Cr1 F6 Pb1 in Fm-3m / SCAN+rVV10 / formation energy -2.6 eV atom⁻¹
Au5In in P2/m / AM05 (remark: doubtful: it includes the strain energy of another functional's geometry) / formation energy -0.1 eV atom⁻¹
ordered Mg0.25Cd0.75S0.25Te0.75 in R3m / LDA / formation energy -0.5 eV atom⁻¹
ordered Hf3.5Zr0.5CN in Pmm2 / BEEF-vdW / formation energy -0.9 eV atom⁻¹
PtCu3 in P4/nmm / PET-MAD-S 1.6 (machine-learned potential) / formation energy 0.0 eV atom⁻¹ [experiment: PtCu3 (Pm-3m): formation enthalpy = -43.2 kJ/mol]
Ag2 Bi2 Sb1 Sn1 in Cm / HSE06 / formation energy 0.1 eV atom⁻¹
Ga2 Ge2 O7 in C2/c / PBEsol / formation energy -1.8 eV atom⁻¹
VPt2SSe5 in P3m1 / vdW-DF-cx (remark: doubtful: it includes the strain energy of another functional's geometry) / formation energy -0.5 eV atom⁻¹
Cu1 Ga1 O3 Zn1 in P3m1 / r2SCAN+D3(BJ) / formation energy -1.3 eV atom⁻¹
La2AsN in P4/mmm / SevenNet-0 (machine-learned potential) / formation energy -1.2 eV atom⁻¹
TiMo2SSe5 in P3m1 / SCAN+rVV10 (remark: doubtful: it includes the strain energy of another functional's geometry) / formation energy -0.7 eV atom⁻¹
Ag3 Bi4 La3 in I-43d / AM05 (remark: doubtful: it includes the strain energy of another functional's geometry) / formation energy -0.7 eV atom⁻¹
Hf3 O8 Sc5 in R-3m / HSE06 / formation energy -2.6 eV atom⁻¹
Al5 As3 B3 Sb5 in R3m / r2SCAN / formation energy 0.0 eV atom⁻¹
Ca3 Ge1 O5 in P-43m / HSE06 / formation energy -2.6 eV atom⁻¹
HfTiVN4 in Cmc21 / TM (remark: doubtful: it includes the strain energy of another functional's geometry) / formation energy -1.4 eV atom⁻¹